Simulation summary

- ordered W0.5Mo0.5Al5 (P312), Al-site Zn (site 3 of 5), substitution level 1/30: DFT (LDA) density of states N(E) averaged over approximately EF ± 0.4 eV 0.199 states/eV per atom
- TaWSSe3 (P3m1), neutral W monovacancy, periodic cell with 24 atoms: DFT (LDA) density of states N(E) averaged over approximately EF ± 0.4 eV 0.671 states/eV per atom
- A15 Zr3Sn (Pm-3n), Sn-site Ge, doped with 12.5% germanium: DFT-r2SCAN density of states N(E) averaged over approximately EF ± 0.4 eV 1.208 states/eV per atom
- ZrTa6C7 (C2/m), C-site P (site 4 of 4), substitution level 1/21: DFT-r2SCAN density of states N(E) averaged over approximately EF ± 0.4 eV 0.294 states/eV per atom
- Ti4C3 (C2/m), Ti-site Pb (site 1 of 2), 25% Pb doping, +3% biaxial strain in the (10-10) plane: DFT-r2SCAN density of states N(E) averaged over approximately EF ± 0.4 eV 0.505 states/eV per atom
- NbMoS4 (P-6m2), neutral antisite Mo on the Nb sublattice, periodic cell with 24 atoms: PBE+D3(BJ) (remark: doubtful) density of states N(E) averaged over approximately EF ± 0.4 eV 0.303 states/eV per atom
- Nb2C (Pnma), neutral Nb vacancy (site 1 of 2), 24-atom cell: DFT-PBE density of states N(E) averaged over approximately EF ± 0.4 eV 0.560 states/eV per atom
- YRh5 (P6/mmm): DFT (LDA) density of states N(E) averaged over approximately EF ± 0.4 eV 1.232 states/eV per atom
- Co2FeSi (Fm-3m), Fe-site Ni, substitution level 1/8: DFT-PBEsol (remark: doubtful) density of states N(E) averaged over approximately EF ± 0.4 eV 0.801 states/eV per atom, near-EF spin polarization -44.54 %
- LiPdGa2 (Fm-3m), Ga-site Pb, substitution level 1/16: AM05 density of states N(E) averaged over approximately EF ± 0.4 eV 0.273 states/eV per atom
- ThIrGa (P31m): r2SCAN+D3(BJ) density of states N(E) averaged over approximately EF ± 0.4 eV 0.579 states/eV per atom
- Hf3Nb2Al3 (P63/mcm), Nb-site Sc, doped with 12.5% scandium: DFT-PBEsol density of states N(E) averaged over approximately EF ± 0.4 eV 0.774 states/eV per atom
- ordered Hf0.5Zr0.5Mo2 (F-43m), Zr-site Ta, substitution level 1/4: DFT (LDA) density of states N(E) averaged over approximately EF ± 0.4 eV 0.599 states/eV per atom
- MnP-type nickel germanide, Ni-site Fe, doped with 12.5% iron: DFT-PBEsol density of states N(E) averaged over approximately EF ± 0.4 eV 0.365 states/eV per atom
- NbSn2S4Se2 (P3m1), Se-site Bi (next to 3 Sn), substitution level 1/8: DFT-r2SCAN density of states N(E) averaged over approximately EF ± 0.4 eV 0.328 states/eV per atom
- RuRhAl2 (P4/mmm): DFT-r2SCAN (remark: doubtful: the average over energy may be far from the value at the Fermi level itself, and can even change the other way) density of states N(E) averaged over approximately EF ± 0.4 eV 0.438 states/eV per atom
- TiNbC2 (R-3m), neutral Ti-on-Nb antisite, 28-atom cell: DFT-PBE density of states N(E) averaged over approximately EF ± 0.4 eV 0.304 states/eV per atom
- silver ferrite (R-3m), neutral Ag monovacancy, periodic cell with 28 atoms: DFT-PBEsol density of states N(E) averaged over approximately EF ± 0.4 eV 0.668 states/eV per atom, near-EF spin polarization -86.89 %, net μ_spin per cell 8.155 μB, maximum site-projected spin moment 1.067 μB
- NaCl-type scandium arsenide, neutral Sc monovacancy, periodic cell with 32 atoms: DFT-PBEsol density of states N(E) averaged over approximately EF ± 0.4 eV 0.256 states/eV per atom
- TaRuN (P4/nmm): PW91 density of states N(E) averaged over approximately EF ± 0.4 eV 0.687 states/eV per atom
- β-diniobium nitride, neutral N monovacancy (site 1 of 2), periodic cell with 27 atoms: DFT-PBE density of states N(E) averaged over approximately EF ± 0.4 eV 0.518 states/eV per atom
- TaV4WC6 (P-6): DFT-PBE density of states N(E) averaged over approximately EF ± 0.4 eV 0.843 states/eV per atom
- MnFe2Pd2Ni7 (Pm): DFT (LDA) density of states N(E) averaged over approximately EF ± 0.4 eV 0.873 states/eV per atom, near-EF spin polarization -40.65 %, maximum site-projected spin moment 3.300 μB
- HfNbCN (R3m), neutral N vacancy, 28-atom cell: DFT-r2SCAN density of states N(E) averaged over approximately EF ± 0.4 eV 0.339 states/eV per atom
- YAuCu4 (F-43m), neutral antisite Au on the Cu sublattice, periodic cell with 24 atoms: DFT-PBE density of states N(E) averaged over approximately EF ± 0.4 eV 0.481 states/eV per atom
- lautite (CuAsS) (Pnma): DFT-PBEsol density of states N(E) averaged over approximately EF ± 0.4 eV 0.114 states/eV per atom
- Au5CuSn6 (R-3), neutral interstitial N, periodic cell with 24 atoms: optB86b-vdW density of states N(E) averaged over approximately EF ± 0.4 eV 0.369 states/eV per atom
- P (Cmce), S substituting for P, 1 in 24: r2SCAN+rVV10 density of states N(E) averaged over approximately EF ± 0.4 eV 0.141 states/eV per atom
- manganese ditelluride (Pa-3): DFT-PBE density of states N(E) averaged over approximately EF ± 0.4 eV 0.720 states/eV per atom, near-EF spin polarization -21.05 %, maximum site-projected spin moment 3.431 μB; vs experiment: ordered moment 5 μB (pyrite, for Mn)
- Ta2W4CN5 (Cm): DFT-r2SCAN density of states N(E) averaged over approximately EF ± 0.4 eV 0.391 states/eV per atom, mixing energy relative to TaW2N3 and TaW2C3 in the Amm2 structure -41.42 meV/atom
- TiPdSi2 (P21/m), Nb substituting for Ti, 25% Nb: DFT-PBEsol (remark: doubtful: the average over energy may be far from the value at the Fermi level itself, and can even change the other way) density of states N(E) averaged over approximately EF ± 0.4 eV 0.400 states/eV per atom
- fcc iridium (Fm-3m): DFT-PBEsol density of states N(E) averaged over approximately EF ± 0.4 eV 0.938 states/eV per atom, intraband plasma frequency ωp (isotropic average) 10.76 eV, ρ0λ averaged over transport directions 3.654 10⁻¹⁶ Ω m²; vs experiment: Ir (Fm-3m): product of resistivity and mean free path 3.8 10⁻¹⁶ Ω m² (film, 295 K, by Fuchs' model, Fuchs-Sondheimer fit of resistivity against thickness)